Simulation summary

According to r2SCAN meta-GGA, the niobium manganese aluminum carbide NbMn₂AlC₂ [P6₃/mmc, hexagonal] has a B0 of 180 GPa.

At the r2SCAN meta-GGA level, the nickel iron telluride Ni₂Fe₃Te₃ [Cmcm, orthorhombic] shows a B0 of 77 GPa.

At the r2SCAN meta-GGA level, ScAu [Pm-3m] shows a B0 of 117 GPa.

According to r2SCAN meta-GGA, MnGaO3 [Pnma] has a B0 of 201 GPa.

At the r2SCAN meta-GGA level, MgSi₂B₁₂ [Cmc2₁, orthorhombic] shows a B0 of 172 GPa.

According to r2SCAN meta-GGA, Co9Al [P4/m] has a B0 of 193 GPa.

According to r2SCAN meta-GGA, LiVSiO4 [Cmcm] has a B0 of 158 GPa.

According to r2SCAN meta-GGA, Ca2Al5F19 [P21/m] has a B0 of 61 GPa.

At the r2SCAN meta-GGA level, Cr3Pt4Ga [Cmmm] shows a B0 of 196 GPa.

As measured, ZrTiO4 (columbite-type (alpha-PbO2), disordered cations, Pbcn) has a bulk modulus of 144 GPa (ceramic, 300 K, high-pressure x-ray diffraction). According to r2SCAN meta-GGA, the zirconium titanium oxide ZrTiO₄ [C2/c, monoclinic] has a B0 of 224 GPa.

According to r2SCAN meta-GGA, the lithium germanide LiGe [R3̄m, rhombohedral] has a B0 of 42 GPa.

According to r2SCAN meta-GGA, the sodium nickel scandium oxide Na₂NiSc₂O₅ [R3m, rhombohedral] has a B0 of 122 GPa.

According to r2SCAN+rVV10, the indium aluminum telluride InAlTe₃ [Cc, monoclinic] has a B0 of 25 GPa.

In experiments on Ca2SiO4 (P21/c), the bulk modulus is 103 GPa (powder). According to r2SCAN meta-GGA, Ca₂SiO₄ [C2/c, monoclinic] has a B0 of 103 GPa.

At the DFT (PBEsol) level, MgNi6Ga [P4/mmm] shows a B0 of 177 GPa.

According to r2SCAN meta-GGA, TiVAs2 [P-3m1] has a B0 of 107 GPa.